According to SevenNet-l3i5 (machine-learned potential), orthorhombic intermetallic MgNiZn (Imma) (remark: without LO-TO splitting) has a top optical phonon of 334 cm⁻¹.
At the r²SCAN+D3(BJ)-ATM level, B1 CaO (remark: without LO-TO splitting) shows a top optical phonon of 290 cm⁻¹. In experiments on CaO (Fm-3m), the highest zone-centre phonon is 311 cm⁻¹.
According to SevenNet-0 (machine-learned potential), wurtzite CdO (remark: without LO-TO splitting) has a top optical phonon of 419 cm⁻¹. Measurements on CdO (rocksalt, Fm-3m) find a highest zone-centre phonon of 262 cm⁻¹ (infrared measurements).
At the PET-OMat-S (machine-learned potential) level, tetragonal Ca2Fe2OS2F2 (I4/mmm) (remark: without LO-TO splitting) shows a top optical phonon of 576 cm⁻¹.
At the PBEsol level, cubic intermetallic CoPdAgIn (F-43m) (at 4 GPa) (remark: without LO-TO splitting) shows a top optical phonon of 191 cm⁻¹.
At the SevenNet-0 (machine-learned potential) level, Ga4Al2N5Sb (P3m1) (remark: without LO-TO splitting) shows a top optical phonon of 726 cm⁻¹.
At the SevenNet-l3i5 (machine-learned potential) level, RuCo (Pm-3m) (remark: without LO-TO splitting) shows a top optical phonon of 175 cm⁻¹.
According to PET-MAD-S 1.6 (machine-learned potential), orthorhombic GaBNSb (Pmn21) (remark: without LO-TO splitting) has a top optical phonon of 887 cm⁻¹.
According to LDA, melonite (NiTe2) (remark: without LO-TO splitting) has a top optical phonon of 226 cm⁻¹.
At the LDA level, cubic niobium nickel silicide NbNiSi (F-43m) (at 4.5 GPa) (remark: without LO-TO splitting) shows a top optical phonon of 327 cm⁻¹.
At the RPBE level, rock-salt RbI (remark: without LO-TO splitting) shows a top optical phonon of 52 cm⁻¹. Measurements on RbI (Fm-3m) find a highest zone-centre phonon of 76 cm⁻¹ (film, far-infrared transmission).
According to MACE-MPA-0 (machine-learned potential), monoclinic Ta2NbCN2 (Pm) (remark: without LO-TO splitting) has a top optical phonon of 566 cm⁻¹.
At the PBEsol level, hexagonal intermetallic LaCu2 (P6/mmm) (at 3 GPa) (remark: without LO-TO splitting) shows a top optical phonon of 220 cm⁻¹.
At the r2SCAN level, trigonal intermetallic Al2Cu (P-3m1) (+2% equibiaxial strain in (0001)) (remark: without LO-TO splitting) shows a top optical phonon of 349 cm⁻¹.
According to r²SCAN+rVV10, trigonal PtSeTe (P3m1) (at 2 GPa) (remark: without LO-TO splitting) has a top optical phonon of 196 cm⁻¹.
According to PBE, B20 CoGe (P213) (remark: without LO-TO splitting) has a top optical phonon of 287 cm⁻¹.